Calculated properties

When Al$_3$In$_3$N$_4$P$_2$ (space group Amm2, no. 38) is calculated with PBE+D3(BJ), the calculated band-gap energy is 0.0 eV.

We ran PBEsol on Cd (space group R-3m) and found that its elastic modulus C$_{44}$ is 17.95 GPa.

When B2 NiMn (space group Pm$\bar{3}$m, no. 221) is calculated with r²SCAN, the magnetic moment per atom is 2.4 μB per atom.

In the lab, TaS2 (P63/mmc) shows a formation enthalpy of -354 kJ/mol (powder, Kubaschewski's thermochemical tables). When 2H-tantalum disulfide is calculated with r²SCAN+rVV10, the E$_{form}$ is -1.3 eV/atom.